## Na<sub>2</sub>TaNbO<sub>6</sub> (sodium tantalum niobium oxide) (R3)
PBE results
formation energy per atom: -2.58 eV per atom

## SnSi<sub>5</sub> (tin silicide) (P3m1), (11-20)-oriented surface, hydrogen-terminated film, 7.9 Å thick
r2SCAN results
z<sub>max</sub> − z<sub>min</sub> of the non-H nuclei in the slab: 6.363 angstrom
smallest separation between two non-hydrogen atoms: 2.343 angstrom

## B1 ScN(001), 20.1 Å thick layer
revPBE results
remark: doubtful: it includes the strain energy of another functional's geometry
specific surface energy: 0.97 J/m²

## 4H-SiC (P6<sub>3</sub>mc), phosphorus-on-carbon substitution (site 2 of 2), 1/16 substitution
GFN1-xTB (tight binding) results
calculated width of the largest electronic gap close to E<sub>F</sub>: 1.100 eV
calculated energy gap between occupied and unoccupied states: 0.000 eV
lab value: undoped SiC (4H, P63mc): band gap 3.26 eV (300 K)

## MgCdZn<sub>2</sub>O<sub>4</sub> (magnesium cadmium zinc oxide) (P3m1), (11-20)-oriented surface, 5.0 Å thick layer
PBEsol+D3(BJ) results
remark: doubtful: it includes the strain energy of another functional's geometry
specific surface energy: 1.41 J/m²

## CoAgCu2 (P-6m2), (11-20) surface, 5.2 Å film
r2SCAN results
magnetic moment per atom: 0.48 Bohr magnetons per atom

## 3R-MoS<sub>2</sub> (R3m), free-standing 2D crystal, 2L
LDA results
harmonic mean of the directional hole effective masses: 0.882 m0

## intermetallic WRe, (010)-oriented slab, roughly 9 Å in thickness, a {110} face of the cubic parent, outermost rhenium substituted with ruthenium
PBE results
WF: 4.97 eV

## Ga<sub>2</sub>TeSe (P-6m2), iodine-on-tellurium substitution, 12.5% I substitution
PBE+D3(BJ) results
calculated width of the largest electronic gap close to E<sub>F</sub>: 0.345 eV
calculated energy gap between occupied and unoccupied states: 0.000 eV
lab value: GaTe0.5Se0.5 (alloy, monoclinic, C2/m): band gap 1.8 eV (nanostructure, photoluminescence)

## Ag<sub>2</sub>TaNbO<sub>6</sub> (silver tantalum niobium oxide) (R-3), (11-20)-oriented surface, 5.5 Å thick layer
PBEsol results
electron affinity χ: 3.44 eV

## VSnSe<sub>4</sub> (vanadium tin selenide) (P2/m)
PBE+D3(BJ) results
a: 5.673 angstrom
b: 3.560 angstrom
lattice parameter c: 6.649 angstrom
mass per unit volume: 6.007 g/cm3
average distance from each atom to its closest neighbor: 2.538 angstrom
angle β between the conventional lattice vectors a and c: 91.76 deg

## Zr<sub>3</sub>WTiC<sub>5</sub> (zirconium tungsten titanium carbide) (R3m), neutral antisite tungsten on the zirconium sublattice (site 2 of 3), cell size N<sub>atoms</sub> = 30
r2SCAN results
remark: doubtful: the cells may differ in a second way, such as a distortion that only some of them made, so their differences needn't come from the stated change
DOS within ~0.4 eV of E<sub>F</sub>: 0.219 states/eV per atom

## InAl<sub>3</sub>N<sub>4</sub> (indium aluminum nitride) (P3m1), (11-20)-oriented surface, 8.0 Å thick layer
PBEsol results
ionization energy: 5.39 eV

## Hf2CN (R-3m), neutral N-on-C antisite, 28-atom cell, from the pure elements
MACE-MPA-0 (machine-learned potential) results
defect formation enthalpy ΔH<sub>f</sub>: -1.70 eV

## Lu (P63/mmc), (0001) surface, 21.9 Å film
PBEsol results
DOS within ~0.2 eV of E<sub>F</sub>: 2.039 states/eV per atom

## intermetallic MgTiAgTl, (110)-oriented slab, ca. 10 Å thick, outermost thallium exchanged for gallium
r2SCAN results
remark: doubtful
WF: 4.00 eV

## SnZnSe<sub>2</sub> (tin zinc selenide) (R3m)
PET-MAD-S 1.6+D3(BJ) (machine-learned potential) results
lowest ω<sub>opt</sub>(Γ) (< 0 if imaginary): 39.70 cm⁻¹

## In<sub>3</sub>Ga<sub>3</sub>Al<sub>2</sub>N<sub>8</sub> (indium gallium aluminum nitride) (P3m1), neutral gallium-site vacancy (site 3 of 3), cell size N<sub>atoms</sub> = 48
LDA results
remark: doubtful: the moment doesn't fit the electron count, so bands are partly filled on this k-mesh
total spin magnetic moment of the cell: 2.775 Bohr magnetons
maximum spin magnetic moment on a single atom: 0.710 Bohr magnetons

## intermetallic FeCo<sub>4</sub>(001) (Immm), 18.9 Å thick layer
vdW-DF-cx results
DOS within ~0.2 eV of E<sub>F</sub>: 1.069 states/eV per atom
spin polarization ratio near the Fermi energy: -69.07 %
maximum spin magnetic moment on a single atom: 2.623 Bohr magnetons

## In3AlGaN2Sb3 (Cm)
r2SCAN results
DOS within ~0.2 eV of E<sub>F</sub>: 0.148 states/eV per atom

## TaNbO<sub>5</sub> (tantalum niobium oxide) (Pmn2<sub>1</sub>), (100)-oriented surface, 5.7 Å thick layer
MACE-MPA-0 (machine-learned potential) results
specific surface energy: 0.57 J/m²

## WVO<sub>4</sub> (tungsten vanadium oxide) (Cmmm), (010)-oriented surface, 13.7 Å thick layer
PBE results
average distance from each atom to its closest neighbor: 1.949 angstrom
separation of the film's two opposite outermost atomic planes: 13.20 angstrom
shortest interatomic contact: 1.848 angstrom

## intermetallic MnFe<sub>2</sub>Ni<sub>3</sub> (Pmmm)
PBEsol results
magnetic moment per atom: 1.35 Bohr magnetons per atom

## rhombohedral CuLaO<sub>3</sub>(11-20), 8.2 Å thick layer
PBEsol results
WF: 6.09 eV

## intermetallic WMo(010) (Cmmm), 9.0 Å thick layer
LDA results
WF: 5.02 eV

## orthorhombic CaCl<sub>2</sub> (Pnnm)
PET-OMat-S (machine-learned potential) results
formation energy per atom: -2.59 eV per atom
lab value: formation enthalpy -795.7 kJ/mol (298 K, experimental value from the JANAF tables)

## HgCdSeTe(11-20) (P3m1), 4.4 Å thick layer
PBEsol results
remark: doubtful: it includes the strain energy of another functional's geometry
specific surface energy: 0.26 J/m²

## intermetallic KNa<sub>3</sub>In<sub>2</sub>Al<sub>2</sub> (P-4m2), lead-on-indium substitution (site 2 of 2), 1/8 substitution
PBEsol results
DOS within ~0.4 eV of E<sub>F</sub>: 0.246 states/eV per atom

## intermetallic CaMg<sub>2</sub>Bi<sub>2</sub> (P-3m1)
PBE results
formation energy per atom: -0.54 eV per atom

## WMoS<sub>4</sub> (tungsten molybdenum sulfide) (P-6m2), neutral sulfur-site vacancy (next to 3 W), cell size N<sub>atoms</sub> = 24
GFN1-xTB (tight binding) results
remark: doubtful: it relaxed to a cell whose proportions differ from the given one's by over 8%
calculated energy gap between occupied and unoccupied states: 0.199 eV

## La2YAlO6 (R-3), N substituting for O, 16.7% N
r2SCAN results
total spin magnetic moment of the cell: 1 Bohr magnetons
maximum spin magnetic moment on a single atom: 0.559 Bohr magnetons

## Pb<sub>2</sub>HfTiO<sub>6</sub> (lead hafnium titanium oxide) (P4mm)
r2SCAN results
remark: doubtful
lattice parameter c: 4.209 angstrom